DFT results

r2SCAN meta-GGA run on ThTb₃N₄ (Cmmm) finished: volume = 15.6 Å³/atom
r2SCAN meta-GGA run on Na2Sn2Se5 (Pbca) finished: volume = 28.9 Å³/atom
r2SCAN meta-GGA run on YbF2 (P42/mnm) finished: volume = 16.9 Å³/atom
r2SCAN meta-GGA run on Bi₁₂O₂₀P (I23) finished: volume = 16.2 Å³/atom
r2SCAN meta-GGA run on Hf₃CS₃ (R3m) finished: volume = 18.0 Å³/atom
optB86b-vdW run on Ir₂La₄Se (R3̄m) finished: volume = 29.6 Å³/atom
r2SCAN meta-GGA run on LiNb2O5 (Cmcm) finished: volume = 12.5 Å³/atom
HSE06 hybrid DFT run on Zn₂MgP₂ (P3̄m1) finished: volume = 17.5 Å³/atom
r2SCAN meta-GGA run on MoScSr₂O₆ (P2₁/c) finished: volume = 12.9 Å³/atom
r2SCAN meta-GGA run on MnCuKSe₃ (P2₁/m) finished: volume = 23.3 Å³/atom
r2SCAN meta-GGA run on Sc5Sn3 (P63/mcm) finished: volume = 23.4 Å³/atom; vs expt.: volume = 22.85 Å³/atom (diffraction)
HSE06+D3 run on Be₂TeS (I4̄2d) finished: volume = 17.2 Å³/atom